[DFT (r2SCAN)] monoclinic MgAlBO4 (P2_1): mean atomic volume = 8.6 Å³/atom; vs measured: MgAlBO4 (Pnma): volume = 8.66 Å³/atom (diffraction)
[hybrid DFT (HSE06)] Cs3Ga6Ge7As4 (F-43m): calculated bandgap energy = 0.00 eV
[hybrid DFT (HSE06)] Li3Ga5N6 (Cm): mean atomic volume = 10.4 Å³/atom
[r²SCAN+rVV10] rhombohedral K2Y3Cu4Sn4 (R-3m): G = 13 GPa, Young's modulus (Y) = 32 GPa
[DFT (r2SCAN)] orthorhombic Ir2Ga (Pbam): bulk modulus = 284 GPa
[r²SCAN, Reuss's bound at 300 K] hexagonal LiAl3 (P6_3/mmc): bulk modulus in the Reuss approximation at room temperature from the r2SCAN meta-GGA = 60.7 GPa
[G0W0@r²SCAN] rhombohedral In3AlO6 (R-3): calculated difference between the direct and fundamental G0W0 band gaps without excitonic effects = 0.15 eV
[DFT (r2SCAN)] CaYCrNbO6 (Pc): bulk modulus = 187 GPa
[r²SCAN+rVV10] orthorhombic YAcSe3 (Cmcm): magnetic moment = 0.00 μB/atom
[hybrid DFT (HSE06)] K2PtTe3 (C2/m): calculated bandgap energy = 0.84 eV
[DFT (r2SCAN)] Pd4InBi7 (P-43m): magnetic moment = 0.00 μB/atom
[DFT (r2SCAN)] tetragonal silicon(IV) sulfide (I4_1/acd): bulk modulus = 16 GPa